Relaxed structures from a DFT study of O on Te's site in GeTe (R3m)

They can include metastable forms and reference structures, such as a clean host or a free molecule. Learned potentials proposed many of the starting structures, and made any amorphous part.

A periodic cell (Ge50OTe49, charge -3, atomic moments summing to 0.6 μB), relaxed in r2SCAN+rVV10 with forces of up to 0.14 eV/Å left:
100
Lattice="10.4285 -6.0209 -7.205 0 12.0418 -7.205 10.4285 6.0209 7.205" pbc="T T T"
Ge 12.513 7.36 -10.843
Ge 10.462 3.583 -10.677
O 11.082 6.969 -9.662
Te 12.581 2.379 -9.362
Te 16.732 9.672 -9.355
Te 10.459 -1.151 -9.304
Te 8.371 2.411 -9.321
Te 6.383 6.068 -9.274
Te 14.591 6.078 -9.336
Te 4.239 9.668 -9.321
Te 8.406 9.681 -9.3
Te 12.613 9.809 -9.326
Ge 10.516 5.36 -8.83
Ge 10.487 7.807 -7.835
Ge 4.322 4.808 -7.311
Ge 8.439 11.865 -7.286
Ge 10.471 1.145 -7.186
Ge 6.308 1.154 -7.169
Ge 12.504 4.808 -7.236
Ge 8.386 4.928 -7.18
Ge 6.29 8.3 -7.19
Ge 14.661 8.345 -7.229
Ge 2.117 8.403 -7.19
Ge 4.213 11.966 -7.198
Ge 16.751 11.977 -7.204
Ge 12.54 12.002 -7.147
Te 12.533 7.25 -5.838
Te 10.499 10.83 -5.759
Te 6.308 10.857 -5.752
Te 10.451 -3.598 -5.731
Te 8.395 0.044 -5.718
Te 12.558 0.051 -5.723
Te 6.266 3.663 -5.687
Te 10.469 3.677 -5.703
Te 4.187 7.258 -5.719
Te 8.365 7.273 -5.687
Te 16.738 7.295 -5.721
Te 2.113 10.899 -5.712
Te 14.657 10.879 -5.72
Te 18.827 10.88 -5.729
Te 14.729 3.627 -5.643
Ge 10.477 13.079 -3.761
Ge 16.706 2.403 -3.661
Ge 6.361 5.988 -3.699
Ge 14.636 5.95 -3.671
Ge 6.354 -1.293 -3.573
Ge 10.441 -1.244 -3.565
Ge 14.687 -1.206 -3.634
Ge 4.244 2.405 -3.625
Ge 8.397 2.358 -3.616
Ge 12.571 2.377 -3.626
Ge 2.152 5.92 -3.594
Ge 10.479 5.979 -3.647
Ge 18.803 5.976 -3.587
Ge 4.211 9.574 -3.615
Ge 8.376 9.605 -3.565
Ge 12.569 9.576 -3.595
Ge 6.273 13.151 -3.614
Ge 16.733 9.631 -3.541
Ge 14.736 13.119 -3.539
Te 8.393 4.879 -2.163
Te 12.574 4.875 -2.162
Te 8.396 12.073 -2.169
Te 12.551 12.059 -2.163
Te 2.142 1.269 -2.099
Te 6.298 1.27 -2.128
Te 10.475 1.279 -2.123
Te 14.673 1.285 -2.144
Te 18.825 1.257 -2.109
Te 4.229 4.862 -2.111
Te 16.718 4.874 -2.116
Te 6.289 8.486 -2.121
Te 10.479 8.475 -2.124
Te 14.655 8.473 -2.123
Te 10.489 15.677 -2.144
Ge 6.312 3.551 -0.055
Ge 10.456 17.999 -0.054
Ge 2.116 3.52 -0.039
Ge 14.696 3.546 0.004
Ge 18.823 3.497 -0.026
Ge 10.477 3.559 0.036
Ge 4.221 7.171 0.033
Ge 8.399 7.195 0.002
Ge 12.578 7.206 0.034
Ge 6.319 10.794 0.012
Ge 10.515 10.821 -0.009
Ge 8.405 14.473 0.04
Te 4.241 2.472 1.448
Te 16.747 2.436 1.495
Te 8.386 2.476 1.471
Te 12.57 2.491 1.511
Te 6.316 6.076 1.469
Te 10.477 6.089 1.486
Te 14.66 6.072 1.492
Te 8.405 9.688 1.452
Te 12.578 9.682 1.455
Te 10.481 13.287 1.471
Ge 8.412 4.727 3.588
Ge 12.567 4.736 3.627
Ge 10.487 8.374 3.64

A periodic cell (Ge50OTe49, charge -2, atomic moments summing to 1.1 μB), relaxed in r2SCAN+rVV10 with forces of up to 0.15 eV/Å left:
100
Lattice="10.4285 -6.0209 -7.205 0 12.0418 -7.205 10.4285 6.0209 7.205" pbc="T T T"
Ge 10.453 3.608 -10.782
Ge 12.541 7.154 -10.844
Ge 10.184 6.173 -10.123
Te 8.395 2.491 -9.355
Te 12.528 2.469 -9.377
Te 14.61 6.069 -9.369
Te 12.517 9.623 -9.352
Te 16.696 9.67 -9.357
Te 10.443 -1.145 -9.337
Te 6.329 6.054 -9.288
Te 8.392 9.632 -9.323
Te 4.213 9.668 -9.341
O 10.124 6.191 -8.232
Ge 8.655 5.023 -7.374
Ge 10.383 7.989 -7.374
Ge 4.37 4.806 -7.307
Ge 8.419 11.863 -7.289
Ge 6.298 1.194 -7.162
Ge 10.454 1.17 -7.204
Ge 12.56 4.762 -7.206
Ge 6.273 8.326 -7.213
Ge 14.615 8.357 -7.205
Ge 4.22 11.975 -7.248
Ge 12.51 11.967 -7.171
Ge 16.708 11.981 -7.235
Te 10.441 -3.606 -5.75
Te 2.119 10.883 -5.79
Te 6.279 10.863 -5.765
Te 18.787 10.859 -5.796
Te 8.377 0.042 -5.732
Te 12.528 0.046 -5.75
Te 6.327 3.682 -5.725
Te 10.485 3.673 -5.719
Te 14.614 3.664 -5.746
Te 12.553 7.225 -5.727
Te 4.182 7.256 -5.74
Te 8.31 7.262 -5.654
Te 16.706 7.285 -5.739
Te 10.457 10.854 -5.732
Te 14.625 10.877 -5.735
Ge 4.261 2.407 -3.692
Ge 10.47 13.119 -3.695
Ge 6.349 -1.298 -3.577
Ge 10.409 -1.298 -3.582
Ge 14.606 -1.283 -3.605
Ge 8.382 2.345 -3.617
Ge 12.553 2.357 -3.623
Ge 16.724 2.358 -3.597
Ge 6.279 5.917 -3.646
Ge 14.619 5.949 -3.629
Ge 2.105 5.952 -3.624
Ge 10.456 5.951 -3.6
Ge 18.799 5.989 -3.603
Ge 4.21 9.58 -3.638
Ge 8.378 9.605 -3.591
Ge 12.54 9.557 -3.603
Ge 16.71 9.649 -3.56
Ge 6.292 13.17 -3.637
Ge 14.696 13.127 -3.549
Te 6.269 8.474 -2.151
Te 8.354 12.071 -2.161
Te 10.453 15.693 -2.159
Te 10.463 1.241 -2.137
Te 14.628 1.249 -2.132
Te 2.128 1.279 -2.148
Te 6.275 1.261 -2.147
Te 18.8 1.251 -2.138
Te 4.172 4.865 -2.138
Te 8.354 4.852 -2.136
Te 12.54 4.867 -2.143
Te 16.717 4.87 -2.133
Te 10.45 8.465 -2.125
Te 14.631 8.462 -2.138
Te 12.525 12.054 -2.145
Ge 10.455 17.992 -0.067
Ge 2.081 3.517 -0.044
Ge 6.268 3.534 -0.007
Ge 10.457 3.54 0.007
Ge 14.67 3.538 -0.019
Ge 18.785 3.513 -0.012
Ge 4.169 7.165 -0.019
Ge 8.353 7.179 0.006
Ge 12.551 7.207 0.03
Ge 6.3 10.817 -0.03
Ge 10.482 10.81 0.025
Ge 8.361 14.449 0.002
Ge 12.545 14.38 -0.026
Te 8.35 2.457 1.45
Te 4.152 2.435 1.477
Te 16.714 2.424 1.482
Te 12.551 2.452 1.477
Te 6.248 6.069 1.454
Te 10.443 6.073 1.463
Te 14.641 6.073 1.471
Te 8.345 9.691 1.463
Te 12.544 9.693 1.472
Te 10.446 13.307 1.474
Ge 8.373 4.737 3.572
Ge 12.545 4.764 3.61
Ge 10.493 8.398 3.577

A periodic cell (Ge50OTe49, charge -4), relaxed in r2SCAN+rVV10 with forces of up to 0.15 eV/Å left:
100
Lattice="10.4285 -6.0209 -7.205 0 12.0418 -7.205 10.4285 6.0209 7.205" pbc="T T T"
Ge 8.616 7.224 -10.787
Ge 10.389 3.989 -10.427
Ge 10.776 6.498 -9.545
Te 10.426 -1.119 -9.359
Te 8.21 2.308 -9.37
Te 6.372 6.083 -9.392
Te 4.189 9.686 -9.385
Te 16.679 9.694 -9.36
Te 8.351 9.759 -9.378
Te 12.532 2.498 -9.325
Te 14.582 6.095 -9.343
Te 12.508 9.733 -9.331
O 9.949 4.87 -8.755
Ge 10.501 8.161 -7.562
Ge 8.495 4.653 -7.499
Ge 12.477 4.799 -7.27
Ge 6.313 8.327 -7.288
Ge 14.61 8.324 -7.288
Ge 12.5 11.927 -7.31
Ge 16.703 11.973 -7.254
Ge 6.269 1.202 -7.215
Ge 10.457 1.183 -7.21
Ge 4.207 4.781 -7.195
Ge 8.367 11.98 -7.211
Te 8.395 7.214 -5.894
Te 8.342 0.076 -5.755
Te 12.525 0.067 -5.763
Te 14.573 3.716 -5.843
Te 4.184 7.299 -5.783
Te 12.508 7.3 -5.811
Te 16.693 7.276 -5.792
Te 2.094 10.857 -5.832
Te 6.248 10.9 -5.777
Te 10.417 10.893 -5.763
Te 14.605 10.885 -5.799
Te 18.781 10.913 -5.763
Te 10.438 -3.59 -5.74
Te 6.199 3.629 -5.671
Te 10.443 3.658 -5.708
Ge 10.462 13.094 -3.776
Ge 6.27 -1.24 -3.664
Ge 4.23 2.391 -3.707
Ge 8.348 2.377 -3.663
Ge 12.507 2.373 -3.656
Ge 16.69 2.376 -3.654
Ge 6.284 5.939 -3.699
Ge 18.744 5.91 -3.682
Ge 10.447 5.973 -3.665
Ge 14.584 5.975 -3.672
Ge 8.383 9.535 -3.73
Ge 12.514 9.585 -3.661
Ge 14.669 13.124 -3.662
Ge 14.583 -1.259 -3.613
Ge 10.482 -1.214 -3.608
Ge 2.088 6.011 -3.63
Ge 4.179 9.644 -3.582
Ge 16.686 9.556 -3.631
Ge 6.245 13.12 -3.599
Te 6.25 1.283 -2.166
Te 10.437 1.301 -2.158
Te 14.605 1.282 -2.156
Te 4.175 4.891 -2.172
Te 8.341 4.885 -2.189
Te 12.509 4.885 -2.164
Te 16.658 4.865 -2.189
Te 6.267 8.482 -2.202
Te 10.432 8.478 -2.188
Te 14.58 8.477 -2.167
Te 8.372 12.064 -2.197
Te 12.529 12.068 -2.216
Te 10.417 15.701 -2.177
Te 2.075 1.283 -2.146
Te 18.753 1.294 -2.143
Ge 6.146 10.883 -0.239
Ge 4.157 -0.081 -0.105
Ge 4.161 7.205 -0.058
Ge 12.518 14.445 -0.053
Ge 10.463 17.977 -0.095
Ge 2.105 3.507 -0.048
Ge 6.219 3.549 -0.042
Ge 14.651 3.539 -0.007
Ge 18.815 3.538 -0.03
Ge 10.434 3.592 0.009
Ge 8.33 7.223 -0.006
Ge 12.528 7.196 -0.004
Ge 10.413 10.863 -0.005
Ge 8.37 14.433 -0.05
Te 4.157 2.445 1.446
Te 6.238 6.091 1.443
Te 8.314 9.707 1.411
Te 10.428 13.345 1.45
Te 8.332 2.504 1.467
Te 12.526 2.507 1.464
Te 16.717 2.469 1.479
Te 10.413 6.116 1.464
Te 14.57 6.08 1.47
Te 12.513 9.725 1.454
Ge 8.356 4.751 3.562
Ge 12.528 4.755 3.554
Ge 10.426 8.415 3.584

A periodic cell (Ge50OTe49), relaxed in r2SCAN+rVV10:
100
Lattice="10.4285 -6.0209 -7.205 0 12.0418 -7.205 10.4285 6.0209 7.205" pbc="T T T"
Ge 12.731 7.343 -11.005
Ge 10.279 4.04 -10.749
Ge 8.715 6.791 -10.727
O 9.963 5.682 -9.93
Te 10.43 -1.187 -9.37
Te 6.281 5.981 -9.357
Te 14.619 6.056 -9.421
Te 4.185 9.629 -9.368
Te 12.552 9.628 -9.416
Te 16.702 9.643 -9.384
Te 8.321 2.436 -9.35
Te 12.48 2.492 -9.349
Te 8.387 9.583 -9.343
Ge 12.48 -2.403 -7.231
Ge 6.295 1.217 -7.245
Ge 10.429 1.216 -7.226
Ge 4.2 4.848 -7.245
Ge 8.348 4.82 -7.234
Ge 12.502 4.823 -7.233
Ge 6.277 8.422 -7.226
Ge 10.44 8.42 -7.229
Ge 14.598 8.434 -7.227
Ge 4.159 12.009 -7.238
Te 10.407 -3.606 -5.785
Te 8.348 0 -5.759
Te 12.506 0.005 -5.77
Te 6.307 3.639 -5.794
Te 14.55 3.644 -5.817
Te 4.176 7.233 -5.76
Te 16.689 7.228 -5.769
Te 2.076 10.812 -5.787
Te 6.255 10.825 -5.779
Te 10.431 10.785 -5.813
Te 14.605 10.849 -5.77
Te 18.755 10.828 -5.826
Te 10.431 3.605 -5.745
Te 8.342 7.236 -5.733
Te 12.531 7.244 -5.715
Ge 6.317 -1.23 -3.593
Ge 10.411 -1.223 -3.61
Ge 14.636 -1.155 -3.638
Ge 4.161 2.406 -3.616
Ge 8.346 2.402 -3.615
Ge 12.502 2.423 -3.633
Ge 16.72 2.43 -3.621
Ge 6.243 6.035 -3.611
Ge 10.442 6.026 -3.609
Ge 14.593 6.022 -3.62
Ge 2.084 6.093 -3.597
Ge 18.78 6.066 -3.611
Ge 4.144 9.639 -3.616
Ge 8.342 9.612 -3.64
Ge 12.511 9.613 -3.631
Ge 16.658 9.621 -3.588
Ge 14.646 13.234 -3.612
Ge 6.322 13.267 -3.641
Ge 10.459 13.27 -3.617
Te 2.09 1.211 -2.169
Te 6.254 1.195 -2.159
Te 10.428 1.201 -2.162
Te 14.608 1.222 -2.164
Te 18.782 1.211 -2.184
Te 4.153 4.828 -2.157
Te 12.506 4.82 -2.155
Te 16.692 4.821 -2.157
Te 6.253 8.435 -2.163
Te 10.425 8.42 -2.161
Te 8.361 12.046 -2.167
Te 12.521 12.045 -2.162
Te 10.437 15.665 -2.178
Te 8.318 4.805 -2.139
Te 14.573 8.416 -2.143
Ge 8.326 -0.105 -0.126
Ge 4.099 7.243 -0.093
Ge 8.355 14.398 -0.055
Ge 12.545 0.011 -0.043
Ge 16.661 0.042 -0.048
Ge 10.446 3.62 -0.014
Ge 14.644 3.624 -0.004
Ge 18.764 3.62 -0.035
Ge 6.366 3.673 -0.032
Ge 8.35 7.25 -0.016
Ge 12.537 7.247 0.004
Ge 6.27 10.863 -0.038
Ge 10.455 10.884 -0.009
Ge 12.521 14.428 -0.042
Te 8.35 2.388 1.417
Te 12.527 2.4 1.442
Te 6.239 6.044 1.42
Te 10.431 6.035 1.447
Te 8.335 9.652 1.442
Te 4.12 2.373 1.481
Te 16.7 2.404 1.455
Te 14.624 6.036 1.455
Te 12.533 9.656 1.454
Te 10.425 13.265 1.45
Ge 8.345 4.809 3.53
Ge 12.54 4.825 3.567
Ge 10.439 8.451 3.568
Ge 10.439 6.029 7.159

A periodic cell (Ge50OTe49, charge -1, atomic moments summing to 0.6 μB), relaxed in r2SCAN+rVV10:
100
Lattice="10.4285 -6.0209 -7.205 0 12.0418 -7.205 10.4285 6.0209 7.205" pbc="T T T"
Ge 10.387 3.48 -10.85
Ge 12.402 7.158 -10.583
Ge 9.575 5.677 -9.615
Te 8.355 2.315 -9.375
Te 12.51 2.403 -9.361
O 11.157 6.531 -9.351
Te 16.734 9.601 -9.358
Te 10.475 -1.244 -9.338
Te 6.247 5.987 -9.291
Te 14.664 5.982 -9.309
Te 4.218 9.599 -9.331
Te 8.4 9.555 -9.303
Te 12.564 9.67 -9.296
Ge 8.377 11.849 -7.355
Ge 4.321 4.866 -7.347
Ge 8.388 -2.486 -7.196
Ge 6.319 1.138 -7.211
Ge 10.467 1.161 -7.203
Ge 8.485 4.848 -7.164
Ge 12.604 4.801 -7.216
Ge 2.134 8.41 -7.189
Ge 6.308 8.387 -7.221
Ge 10.517 8.44 -7.237
Ge 14.651 8.408 -7.187
Ge 0.026 12.022 -7.185
Ge 4.201 11.999 -7.186
Ge 12.569 12.01 -7.191
Ge 16.736 12.035 -7.199
Te 6.358 3.621 -5.824
Te 14.614 3.6 -5.757
Te 4.216 7.196 -5.753
Te 6.298 10.793 -5.753
Te 10.472 10.78 -5.762
Te 10.441 -3.671 -5.692
Te 8.39 -0.055 -5.736
Te 12.534 -0.047 -5.733
Te 10.492 3.58 -5.721
Te 8.405 7.205 -5.736
Te 12.578 7.209 -5.723
Te 16.732 7.202 -5.733
Te 2.102 10.811 -5.719
Te 14.657 10.824 -5.726
Te 18.807 10.817 -5.725
Ge 14.646 -1.234 -3.599
Ge 4.209 2.368 -3.611
Ge 8.402 2.39 -3.604
Ge 12.569 2.388 -3.583
Ge 16.763 2.352 -3.59
Ge 18.801 5.929 -3.611
Ge 2.134 5.979 -3.604
Ge 6.304 6.006 -3.615
Ge 10.479 5.982 -3.593
Ge 14.639 5.978 -3.603
Ge 4.192 9.622 -3.593
Ge 8.379 9.625 -3.585
Ge 12.542 9.592 -3.597
Ge 6.3 13.22 -3.616
Ge 10.454 13.24 -3.613
Ge 14.646 13.188 -3.561
Ge 6.362 -1.262 -3.548
Ge 10.429 -1.238 -3.529
Ge 16.675 9.637 -3.547
Te 2.136 1.179 -2.151
Te 18.823 1.157 -2.156
Te 6.303 1.182 -2.135
Te 10.468 1.197 -2.119
Te 14.654 1.174 -2.122
Te 4.216 4.791 -2.146
Te 8.385 4.794 -2.142
Te 12.558 4.789 -2.13
Te 16.72 4.767 -2.132
Te 6.289 8.404 -2.137
Te 10.462 8.396 -2.132
Te 14.611 8.384 -2.121
Te 8.377 12.017 -2.138
Te 12.522 12.016 -2.131
Te 10.464 15.625 -2.145
Ge 2.084 3.54 0.038
Ge 6.287 3.553 0.022
Ge 10.453 3.573 0.031
Ge 14.682 3.562 0.029
Ge 4.169 7.168 -0.017
Ge 8.37 7.196 0.009
Ge 12.558 7.223 0.041
Ge 6.288 10.838 -0.008
Ge 10.49 10.79 0.016
Ge 8.377 14.454 0.009
Te 4.209 2.364 1.472
Te 8.375 2.353 1.464
Te 12.557 2.384 1.483
Te 16.734 2.36 1.494
Te 6.264 6.008 1.456
Te 10.457 5.998 1.474
Te 14.661 6.006 1.476
Te 8.368 9.601 1.463
Te 12.55 9.613 1.483
Te 10.452 13.218 1.472
Ge 8.387 4.749 3.546
Ge 12.566 4.775 3.599
Ge 10.499 8.412 3.555

A periodic cell (Ge50OTe49, charge -4), relaxed in r2SCAN+rVV10 with forces of up to 0.10 eV/Å left:
100
Lattice="10.4285 -6.0209 -7.205 0 12.0418 -7.205 10.4285 6.0209 7.205" pbc="T T T"
Ge 8.646 7.312 -10.766
Ge 10.39 4.03 -10.425
Ge 10.781 6.486 -9.534
Te 10.428 -1.18 -9.38
Te 8.211 2.268 -9.359
Te 6.367 6.033 -9.391
Te 14.596 6.057 -9.353
Te 4.176 9.631 -9.381
Te 16.684 9.629 -9.364
Te 8.345 9.728 -9.376
Te 12.522 2.457 -9.345
Te 12.503 9.686 -9.321
O 9.912 4.891 -8.752
Ge 10.555 8.164 -7.585
Ge 8.481 4.682 -7.481
Ge 12.508 4.866 -7.265
Ge 6.334 8.399 -7.253
Ge 12.485 11.929 -7.333
Ge 8.373 -2.429 -7.225
Ge 6.26 1.235 -7.228
Ge 10.447 1.209 -7.212
Ge 4.226 4.833 -7.224
Ge 14.602 8.428 -7.249
Ge 8.375 12.047 -7.194
Te 8.419 7.165 -5.907
Te 10.421 -3.629 -5.765
Te 8.339 0.005 -5.76
Te 12.526 -0.01 -5.777
Te 14.582 3.654 -5.838
Te 4.198 7.243 -5.788
Te 12.529 7.24 -5.783
Te 16.691 7.231 -5.807
Te 2.111 10.843 -5.802
Te 6.259 10.844 -5.778
Te 14.587 10.847 -5.781
Te 10.427 10.855 -5.758
Te 18.776 10.861 -5.768
Te 6.184 3.569 -5.686
Te 10.451 3.59 -5.73
Ge 10.468 13.124 -3.794
Ge 6.261 -1.175 -3.652
Ge 4.218 2.444 -3.719
Ge 8.343 2.442 -3.661
Ge 12.522 2.435 -3.651
Ge 16.695 2.408 -3.654
Ge 6.282 6.018 -3.694
Ge 10.428 6.017 -3.656
Ge 14.591 6.03 -3.661
Ge 18.738 5.962 -3.671
Ge 8.367 9.575 -3.718
Ge 12.505 9.634 -3.662
Ge 14.589 -1.207 -3.609
Ge 10.483 -1.147 -3.587
Ge 2.075 6.083 -3.638
Ge 16.691 9.629 -3.622
Ge 4.186 9.704 -3.574
Ge 6.25 13.191 -3.596
Ge 14.656 13.226 -3.642
Te 2.064 1.211 -2.166
Te 6.259 1.23 -2.184
Te 14.608 1.221 -2.167
Te 18.759 1.222 -2.162
Te 10.435 1.259 -2.16
Te 4.176 4.847 -2.197
Te 8.348 4.831 -2.181
Te 12.515 4.832 -2.173
Te 16.654 4.803 -2.181
Te 6.27 8.42 -2.186
Te 10.424 8.421 -2.187
Te 14.574 8.429 -2.176
Te 8.37 11.998 -2.221
Te 12.527 12.029 -2.206
Te 10.423 15.631 -2.181
Ge 6.166 10.925 -0.217
Ge 4.152 -0.004 -0.068
Ge 4.161 7.254 -0.065
Ge 12.526 14.506 -0.064
Ge 16.706 0.001 -0.027
Ge 2.093 3.569 -0.043
Ge 6.199 3.599 -0.032
Ge 10.444 3.628 0.02
Ge 14.624 3.582 0.003
Ge 12.518 7.247 -0.004
Ge 8.331 7.26 -0.016
Ge 10.415 10.905 -0.023
Ge 8.364 14.505 -0.043
Te 4.153 2.4 1.443
Te 6.233 6.03 1.432
Te 8.325 9.654 1.408
Te 12.509 9.672 1.435
Te 10.433 13.297 1.443
Te 12.521 2.428 1.471
Te 16.702 2.408 1.461
Te 8.327 2.452 1.456
Te 14.561 6.017 1.459
Te 10.412 6.051 1.461
Ge 12.512 4.788 3.547
Ge 8.36 4.802 3.585
Ge 10.43 8.451 3.563
Ge 10.475 5.999 7.113

A periodic cell (Ge50OTe49, charge -3, atomic moments summing to 0.6 μB), relaxed in r2SCAN+rVV10:
100
Lattice="10.4285 -6.0209 -7.205 0 12.0418 -7.205 10.4285 6.0209 7.205" pbc="T T T"
Ge 12.438 7.394 -10.778
Ge 10.462 3.665 -10.648
O 10.997 7.032 -9.608
Te 10.48 -1.216 -9.334
Te 12.579 2.345 -9.344
Te 8.393 2.368 -9.323
Te 6.376 6.019 -9.295
Te 14.582 6.021 -9.34
Te 4.233 9.61 -9.325
Te 8.41 9.622 -9.296
Te 16.75 9.621 -9.347
Te 12.629 9.778 -9.335
Ge 10.49 5.4 -8.784
Ge 10.47 7.933 -7.781
Ge 4.304 4.847 -7.313
Ge 8.441 11.872 -7.311
Ge 8.39 -2.44 -7.234
Ge 6.293 1.205 -7.168
Ge 10.474 1.195 -7.184
Ge 8.348 4.945 -7.2
Ge 12.496 4.851 -7.229
Ge 6.305 8.402 -7.18
Ge 14.66 8.413 -7.209
Ge 2.124 8.456 -7.188
Ge 4.21 12.029 -7.18
Ge 12.54 12.047 -7.143
Te 10.459 -3.621 -5.756
Te 12.547 7.216 -5.815
Te 10.499 10.782 -5.765
Te 8.394 -0.021 -5.736
Te 12.572 -0.014 -5.731
Te 6.254 3.593 -5.706
Te 10.465 3.596 -5.724
Te 14.726 3.562 -5.672
Te 4.208 7.205 -5.741
Te 8.354 7.232 -5.692
Te 16.748 7.22 -5.736
Te 2.118 10.841 -5.717
Te 6.32 10.814 -5.739
Te 14.667 10.826 -5.73
Te 18.834 10.856 -5.707
Ge 10.458 13.12 -3.755
Ge 16.713 2.442 -3.661
Ge 6.34 6.031 -3.661
Ge 14.631 6.016 -3.658
Ge 6.351 -1.23 -3.555
Ge 14.694 -1.148 -3.623
Ge 4.234 2.434 -3.624
Ge 8.388 2.41 -3.598
Ge 12.571 2.428 -3.629
Ge 2.161 5.985 -3.608
Ge 10.483 6.015 -3.627
Ge 18.821 6.022 -3.608
Ge 4.195 9.641 -3.604
Ge 8.396 9.643 -3.606
Ge 12.567 9.626 -3.619
Ge 6.271 13.241 -3.604
Ge 10.432 -1.176 -3.548
Ge 16.736 9.689 -3.541
Ge 14.716 13.198 -3.543
Te 8.405 4.816 -2.15
Te 12.566 4.815 -2.157
Te 16.727 4.825 -2.15
Te 6.304 8.426 -2.153
Te 8.395 12.027 -2.165
Te 12.565 12.013 -2.162
Te 2.143 1.197 -2.114
Te 6.302 1.206 -2.131
Te 10.482 1.234 -2.121
Te 14.672 1.231 -2.146
Te 18.837 1.184 -2.138
Te 4.231 4.808 -2.124
Te 10.486 8.416 -2.149
Te 14.652 8.411 -2.14
Te 10.485 15.603 -2.141
Ge 16.772 0.007 0.008
Ge 2.105 3.586 -0.016
Ge 6.324 3.588 -0.009
Ge 10.474 3.606 0.05
Ge 14.706 3.59 0.014
Ge 4.239 7.217 0.025
Ge 8.409 7.234 -0.006
Ge 12.582 7.24 0.013
Ge 6.299 10.838 0.001
Ge 10.502 10.861 -0.01
Ge 8.418 14.512 0.022
Te 4.248 2.413 1.45
Te 8.398 2.389 1.48
Te 12.584 2.428 1.509
Te 16.759 2.394 1.483
Te 6.34 6.013 1.46
Te 10.49 6.029 1.483
Te 14.659 6.003 1.486
Te 8.403 9.635 1.451
Te 12.574 9.63 1.451
Te 10.486 13.236 1.471
Ge 8.427 4.766 3.585
Ge 12.55 4.792 3.641
Ge 10.492 8.419 3.612
Ge 10.454 6.019 7.159

A periodic cell (Ge25OTe24), relaxed in r2SCAN+rVV10:
50
Lattice="0 0 -10.8076 10.4285 6.0209 -3.6025 0 -12.0418 -3.6025" pbc="T T T"
Te 8.333 -7.229 -16.579
Ge 8.779 -5.055 -14.456
Ge 10.414 -1.195 -14.39
Te 0.011 -9.617 -12.982
Te 2.105 -6.016 -12.962
Te 4.168 -2.392 -12.963
Te 4.139 -9.647 -12.889
Te 6.333 -6.021 -12.932
Te 8.398 -2.429 -12.931
Te 6.267 1.206 -12.922
Ge 4.137 -7.223 -10.859
Ge 2.06 -3.672 -10.864
Ge 8.304 0.008 -10.866
Ge 4.177 0.053 -10.886
Ge 6.272 -3.656 -10.822
Ge 10.386 -3.555 -10.824
Ge 6.231 3.597 -10.776
Te 2.107 -1.205 -9.379
Te 6.27 -1.188 -9.36
Te 2.069 -8.46 -9.33
Te 0.022 -4.78 -9.319
Te 4.181 -4.816 -9.321
Te 8.328 -4.801 -9.278
Te 8.381 2.479 -9.328
Ge 2.093 -6.036 -7.271
Ge 6.233 -5.989 -7.27
Ge 8.28 -2.402 -7.263
Ge 0.018 -1.93 -7.252
Ge 1.702 0.979 -7.273
Ge 6.243 1.174 -7.26
Ge 4.173 -2.426 -7.185
Ge 10.399 1.239 -7.218
Ge 8.299 4.791 -7.236
O 0.022 0.008 -6.681
Te 0.011 -7.232 -5.755
Te 6.29 3.633 -5.755
Te 2.104 -10.825 -5.706
Te 4.176 -7.214 -5.717
Te 6.299 -3.609 -5.713
Te 2.095 -3.548 -5.725
Te 4.137 0.001 -5.728
Te 8.347 0.012 -5.718
Ge 2.131 -8.449 -3.681
Ge 4.163 -4.855 -3.658
Ge 6.248 -1.191 -3.666
Ge 8.356 2.374 -3.667
Ge 10.42 6.014 -3.676
Ge 2.116 -1.265 -3.622
Ge 4.125 2.382 -3.626
Te 0.008 -2.425 -2.073

A periodic cell (Ge25OTe24), relaxed in r2SCAN+rVV10:
50
Lattice="0 0 -10.8076 10.4285 6.0209 -3.6025 0 -12.0418 -3.6025" pbc="T T T"
Te 10.402 -3.629 -16.568
Ge 8.978 -5.023 -14.485
Ge 10.408 -1.214 -14.366
Te 2.064 -6.053 -12.954
Te 4.143 -2.432 -12.951
Te 6.224 -6.069 -12.866
Te 8.367 -2.471 -12.914
Te 6.224 1.17 -12.885
Te 8.305 4.779 -12.92
Ge 4.251 -7.168 -10.945
Ge 4.262 0.063 -10.936
Ge 2.061 -3.692 -10.833
Ge 6.272 -3.682 -10.815
Ge 8.291 -0.036 -10.832
Ge 6.221 3.573 -10.734
Te 2.074 -1.248 -9.363
Te 6.238 -1.239 -9.353
Te 2.021 -8.511 -9.295
Te 4.153 -4.85 -9.308
Te 8.288 -4.856 -9.261
Te 0.001 -4.825 -9.306
Te 10.414 -1.243 -9.341
Te 4.106 2.354 -9.291
Te 8.299 2.37 -9.255
Ge 6.387 1.234 -7.365
Ge 0.037 -9.567 -7.259
Ge 6.299 -5.981 -7.282
Ge 0.177 -1.806 -7.296
Ge 1.92 1.084 -7.266
Ge 2.096 -6.044 -7.232
Ge 4.163 -2.455 -7.156
Ge 8.276 -2.422 -7.234
Ge 10.387 1.223 -7.191
Ge 8.293 4.771 -7.173
O 0.181 0.077 -6.698
Te 4.147 -7.263 -5.686
Te 2.061 -3.59 -5.713
Te 6.263 -3.636 -5.698
Te 4.067 -0.051 -5.676
Te 8.315 -0.026 -5.71
Te 6.26 3.597 -5.739
Te 10.379 3.563 -5.649
Ge 2.183 -8.426 -3.713
Ge 2.212 -1.217 -3.686
Ge 8.439 2.416 -3.7
Ge 10.414 5.993 -3.651
Ge 4.142 -4.878 -3.626
Ge 6.259 -1.223 -3.613
Ge 4.121 2.357 -3.58
Te 2.064 1.169 -2.067
